First-principles data

We ran r2SCAN meta-GGA on Mg15BaSe16 [No. 217] and found that its density ρ is 3.35 g cm⁻³, its energy above the convex hull of competing phases is 47 meV per atom and its cohesive energy of the solid is 3.61 eV/atom. We ran HSEsol on CsCl-type CsAu [Pm-3m] and found that its cell volume per atom is 37.6 Å^3/atom. Measurements on CsAu (Pm-3m) find a volume of 38.60 Å³/atom (293 K, diffraction). When Be4Ni2Co3P [No. 129] is calculated with r2SCAN meta-GGA, the cell volume per atom is 8.8 Å^3/atom. When Mg3B2N4 [No. 72] is calculated with r2SCAN meta-GGA, the formation enthalpy is -1.08 eV/atom. When 2H-NbLiS2 is calculated with r2SCAN+rVV10, the magnetic moment is 0.00 Bohr magnetons per atom. When Ag3KSe2 [No. 12] is calculated with HSE06 hybrid DFT, the calculated minimum direct band gap is 0.85 eV. We ran r2SCAN meta-GGA on InZr2Hf2 [No. 65] and found that its cell volume per atom is 22.2 Å^3/atom. When Pt2RuPa3P3 [No. 187] is calculated with GGA-PBEsol, the cell volume per atom is 18.1 Å^3/atom.